HfIn2Zn in I-4m2 by OFR2 => density of electronic states g(E) within roughly 0.2 eV on either side of the Fermi level 0.631 states/eV per atom, average electron speed at the Fermi level 5.130 10⁵ m/s
NbCoMo₄ in Cmm2, no. 35 by optB88-vdW => density of electronic states g(E) within roughly 0.2 eV on either side of the Fermi level 0.791 states/eV per atom
RhAl3 in P4/nmm by rev-vdW-DF2 => cell volume per atom 15.2 Å^3/atom
Sr₄S₃Se in Pm3̄m, no. 221 by DFT (LDA) => E_f -2.26 eV/atom
GaAlN2 in P4/nmm, +1.5% shear strain between [110] and [001] by TASK => calculated smallest valence-to-conduction band gap at the same k-point 3.711 eV
Lu5YO9 in P31m by DFT (LDA) => calculated smallest valence-to-conduction band gap at the same k-point 3.803 eV
SnPb₂CGe₂ in I4̄m2, no. 119 by DFT-r2SCAN => lowest zone-centre optic mode frequency (negative when imaginary) 40.02 cm⁻¹
Na2LiInBr2Cl4 in P1 by DFT-PBEsol => cell volume per atom 26.4 Å^3/atom
OsAu₅ in Cmmm, no. 65 by DFT-HSE06 => compression modulus 174 GPa
PbZn₄Te₂Se₃ in Cm, no. 8, on the lattice of PbCd4Te2Se3 by DFT-r2SCAN => lowest zone-centre optic mode frequency (negative when imaginary) 33.79 cm⁻¹, average ε_∞ 7.606, n_∞ (orientational average) 2.758
CaTlInBr2Cl2 in Cm by DFT-r2SCAN => E_f -1.68 eV/atom
Mg₅Se₃Te₂ in Imm2, no. 44 by DFT-r2SCAN => hole effective mass (harmonic mean over directions) 0.648 m0
Ba₂AuCu in Fm3̄m, no. 225 by SCAN => cell volume per atom 31.1 Å^3/atom
AuCdGaTe₃ in Cm, no. 8 by DFT-r2SCAN => polycrystalline shear modulus in the Voigt-Reuss-Hill approximation 17.05 GPa, aggregate Young's modulus Y (VRH) 45.68 GPa, ν_VRH 0.340, polycrystalline P-wave velocity 3.258 km/s, polycrystalline shear wave velocity 1.604 km/s, elastic Debye temperature θ_D 169.2 K
coesite (SiO₂), +2.4% biaxial strain in the (100) plane, other dimensions held by DFT (LDA) => calculated smallest valence-to-conduction band gap at the same k-point 5.413 eV; vs experimental value: unstrained SiO2 (P42/mnm): optical gap 8.75 eV (single crystal, 290 K, optical absorption threshold)
Lu₂OSeF₂ in R3̄m, no. 166, -2% biaxial strain in the (11-20) plane by DFT-r2SCAN => energy difference ΔE with respect to the unstrained lattice 8.234 meV/atom, average of the two in-plane principal stresses (tension taken as positive) -4.670 GPa